Simulation summary

Rb2GeSe3 (space group C2/m) (-2.4% uniaxial strain along [001]) was studied in PBEsol, where its longest distance from Se to its first shell of neighbours equals 2.442 Å and its mean transverse strain equals 0.502 %.
Al2 Bi1 La1 O6 (space group P4/mmm) (using the LaYAl2O6 cell parameters) was studied in LAK, where its theoretical smallest direct gap equals 4.146 eV.
Within TPSS, Co3 Rh3 W2 (space group Amm2) is found to have a density of states within about 0.2 eV of the Fermi level of 0.552 states/eV per atom, a spin polarisation near the Fermi level of -16.98 % and a largest spin moment on one atom of 0.755 μB.
Within PET-OMat-S (machine-learned potential), MgZn5Se3Te3 (space group P3m1) is found to have a lowest optical phonon at the zone centre (negative if imaginary) of 23.70 cm⁻¹.
Within PBEsol, Hf2 Ni3 Si4 (space group Cmce) (+3% biaxial strain parallel to (001), zero out-of-plane strain) is found to have a density of states within about 0.4 eV of the Fermi level of 0.424 states/eV per atom, an energy relative to the unstrained cell of 29.62 meV/atom and a mean in-plane stress, positive in tension of 11.20 GPa.
Within PET-OMAD-S (machine-learned potential), O6 Sn1 Ti2 (space group C222) is found to have a volume of 20.8 Å³/atom.
As2 Br1 Ge4 I1 (space group Cm) was studied in RPBE (remark: doubtful), where its density of states within about 0.2 eV of the Fermi level equals 0.044 states/eV per atom.
Nb2 O5 (space group Pmmn) (biaxial ε∥ = +0.75%, (010) plane) was studied in SevenNet-0+D3(BJ) (machine-learned potential), where its energy relative to the unstrained cell equals 0.983 meV/atom and its mean in-plane stress, positive in tension equals 1.430 GPa.
In the lab, unstrained Ti (P63/mmc) shows a volume of 17.66 Å³/atom (diffraction). alpha-Ti (space group P6_3/mmc) (biaxial ε∥ = -2.4%, (0001) plane) was studied in vdW-DF-C09, where its volume equals 16.3 Å³/atom.
Ga1 In3 S1 Se3 (space group P3m1) was studied in PBE+D3(BJ), where its hole mass (harmonic mean over directions) equals 0.157 m_e.
Within PBE, Ge1 O8 Si2 Sn1 (space group Cmmm) (biaxial ε∥ = +0.8%, (001) plane) is found to have a hole mass (harmonic mean over directions) of 1.415 m_e, an energy relative to the unstrained cell of 1.271 meV/atom and a mean in-plane stress, positive in tension of 2.896 GPa.
Within PBE, Al1 Ga2 In1 P4 (space group Cm) is found to have a formation energy of -0.40 eV/atom.
CuAu-I ordered In0.5Ga0.5As (space group P-4m2) was studied in r2SCAN (remark: without LO-TO splitting), where its highest zone-center phonon frequency equals 249 cm-1.
ordered Cd0.5Zn0.5Te (space group P3m1) was studied in PBE, where its lowest optical phonon at the zone centre (negative if imaginary) equals 31.48 cm⁻¹.
K1 La1 O6 Ti2 (space group Amm2) (biaxial ε∥ = +0.5%, (001) plane) was studied in PET-OMAD-S (machine-learned potential), where its volume equals 12.1 Å³/atom.
ordered Hf0.5Zr0.5N (space group Pmma) was studied in PET-MAD-S 1.6 (machine-learned potential), where its volume equals 11.8 Å³/atom.
Mo1 O5 W1 (space group Amm2) was studied in PET-OMAD-S (machine-learned potential), where its elastic Debye temperature equals 485.0 K.
Within MACE-MPA-0 (machine-learned potential), Ba3GeS4 (space group Pm-3m) is found to have a bulk modulus of 46 GPa.
Within rev-vdW-DF2, NiBr2 (space group R-3m) (remark: doubtful) is found to have a mean electron effective mass of 0.81 m_e.
Within MACE-MPA-0 (machine-learned potential), Co2 Pd1 (space group P-3m1) is found to have a volume of 12.7 Å³/atom.
A nanosheet of Ge1 S1 Sb2 Te3 was studied in PBEsol (remark: doubtful), where its ionization energy equals 4.45 eV.
Within PET-MAD-S 1.6+D3(BJ) (machine-learned potential), Ge1 O8 Si1 Sn2 (space group Pmmm) is found to have a volume of 10.3 Å³/atom.
Within AM05, As3 Cl1 Mg1 Zr2 (space group P4/mmm) (remark: without LO-TO splitting) is found to have a highest zone-center phonon frequency of 270 cm-1.
Within PBEsol, Cu2 O4 Zn1 (space group I4_1/amd) (biaxial ε∥ = -1.5%, (100) plane) is found to have a lattice constant c of 10.23 Å, a density of 5.711 g/cm³, a mean distance to the nearest neighbour of 1.852 Å, a shortest distance from Cu to its first shell of neighbours of 1.832 Å, a longest distance from Cu to its first shell of neighbours of 1.838 Å and a strain normal to the (100) plane of 0.808 %.